Calculated properties

Crystal, Space group, System, measured, Theory, Remark, Result
matlockite PbFCl, -, external pressure of 2 GPa, -, AM05, -, mean electron mass 0.41 m_e
ST12 Ge, -, -, volume = 20.45 Å³/atom (diffraction), MACE-MPA-0 (machine-learned potential), -, volume 22 Å³/atom
ordered In₀.₅Al₀.₅Sb, P4̄m2, -, -, LDA, -, computed band gap 0.6 eV
Ca₂PbSnF₈, P4mm, -, -, PBE+D3(BJ), -, energy of formation -3.0 eV/atom
HfN, F4̄3m, -, -, revPBE, doubtful: it includes the strain energy of another functional's geometry, energy relative to the rocksalt structure 206.1 meV/atom
K₂Sn₂CS, P3m1, sheared by +4.5% between the [11̄00] and [0001] axes, -, PBEsol, -, density of states within about 0.2 eV of the Fermi level 0.726 states/eV per atom
Cd2HgS3, P3m1, -1% biaxial strain in the (0001) plane, -, PBE, -, computed smallest direct gap 0.359 eV
Si₅Ge₇, P3, -, -, GFN1-xTB (tight binding), -, elastic constant C44 29.36 GPa
Pb2SnTiO6, P4/mmm, -, -, LDA, -, computed band gap 1.7 eV
SnP, I4mm, -, -, r2SCAN, doubtful: it includes the strain energy of another functional's geometry, energy relative to the P-3m1 structure -20.37 meV/atom
Mn2Cu5O6, P-31m, -, -, r2SCAN, -, largest spin moment on one atom 3.770 μB
MgPb₂S₂Se, Immm, -, -, WC, -, mean electron mass 0.22 m_e